Computed values

1. Ba2GaTe4 in P21/m: r²SCAN+rVV10 volume 36.3 Å³ per atom
2. hexagonal TiCs₆S₄ in P6₃mc: r²SCAN+rVV10 volume 37.9 Å³ per atom
3. tetragonal CuCo₄Ti₅ in P4/mmm: r2SCAN volume 13.6 Å³ per atom
4. monoclinic TiO in Cm: r²SCAN+U volume 11.0 Å³ per atom; vs experiment: TiO (Fm-3m): volume 9.11 Å³/atom (diffraction)
5. rhombohedral PtLa₂S in R-3m: r²SCAN+rVV10 volume 26.8 Å³ per atom
6. NbMo5 in C2/m: r2SCAN volume 16.0 Å³ per atom
7. tetragonal Ir₃FeCa₂Ge₄ in P-4m2: r2SCAN volume 17.9 Å³ per atom
8. trigonal LuNaP₂Se₆ in P-31c: r²SCAN+rVV10 volume 25.9 Å³ per atom
9. tetragonal Mn₉LaSi₄ in I4/mcm: r2SCAN volume 14.5 Å³ per atom
10. cubic AgNi₄Ta in F-43m: r2SCAN volume 12.3 Å³ per atom
11. C10H13ClN3O3P in P-1: r²SCAN+rVV10 volume 9.9 Å³ per atom
12. ZrAu4Zn3 in R-3m: r2SCAN volume 17.0 Å³ per atom
13. orthorhombic Ga₅Au₃Ca₂ in Cmc2₁: r2SCAN volume 19.3 Å³ per atom
14. trigonal NpRb₂Cs₃F₉ in P-3m1: r²SCAN+U volume 25.4 Å³ per atom
15. monoclinic GeN₂I₂ in C2/m: r²SCAN+rVV10 volume 31.0 Å³ per atom
16. tetragonal Mn₅VTa₄ in P4/mmm: r2SCAN volume 14.1 Å³ per atom